Calculated properties

According to r2SCAN meta-GGA, La₃RuSi₃ (C2/m, #12) has a 3p-projected electron count per Si site in the occupied bands of 2.7 and an E_F-referenced center of mass of the occupied Si 3p partial DOS of -2.59 eV.
According to r²SCAN+rVV10, RbAgCdSe₂ (Cmme, #67) has a distance between the nearest silver and selenium atoms of 2.47 angstrom, a distance between the nearest cadmium and selenium atoms of 2.70 angstrom and a distance between the nearest rubidium and selenium atoms of 3.55 angstrom.
According to r²SCAN+rVV10, Bi2SbTe3 (P-3m1) has a Re(ε) at 633 nm of 22 and an imaginary part of the dielectric function at 633 nm of 59.
At the r2SCAN meta-GGA level, VZn₂Al (P4/mmm, #123) shows a net spin moment of 0.00 μB per atom.
At the r2SCAN meta-GGA level, YRuBN (P4/nmm, #129) shows a shear modulus of elasticity of 91.6 GPa, a modulus of elasticity in tension of 240 GPa, a Poisson's ratio (μ) of 0.31, a ρ_calc of 7.07 g/cc, a bulk modulus of elasticity of 209 GPa and a universal anisotropy of 0.22.
At the HSE06 hybrid DFT level, Y2CuTiS5 (Cmc21) shows a calculated E_g of 1.64 eV.
According to r2SCAN meta-GGA, Y2FeIr3P4 (P-4m2) has a volume per atom of 16.0 Å³ per atom.
Measurements on C3H20Cl2N2O5Pt (P-1) find a volume of 9.32 Å³/atom (150 K, diffraction). According to r²SCAN+rVV10, C₃H₂₀Cl₂N₂O₅Pt (P1̄, #2) has a volume per atom of 9.2 Å³ per atom.
According to r2SCAN meta-GGA, lead metaantimonate (P3̄1m, #162) has a 5p-projected electron count per Sb site in the occupied bands of 1.1, a mean energy of the filled antimony 5p states measured from the valence band edge of -5.04 eV, a 2p-projected electron count per O site in the occupied bands of 5.0 and a mean energy of the filled oxygen 2p states measured from the valence band edge of -3.02 eV.
At the r2SCAN meta-GGA level, BaSr₄Pd (C2/m, #12) shows a ρλ along the worst axis of 57.7 ×10⁻¹⁶ Ω m² and a current spin polarization of -10 %.
At the r²SCAN+U+rVV10 level, CsTlWCl₆ (P312, #149) shows an average Cs Bader charge of 0.90 e, an average Tl Bader charge of 0.77 e, an average W Bader charge of 2.15 e and an average Cl Bader charge of -0.64 e.
According to r2SCAN meta-GGA, Ag(BF₄)F (C2/c, #15) has a bulk modulus B of 27 GPa.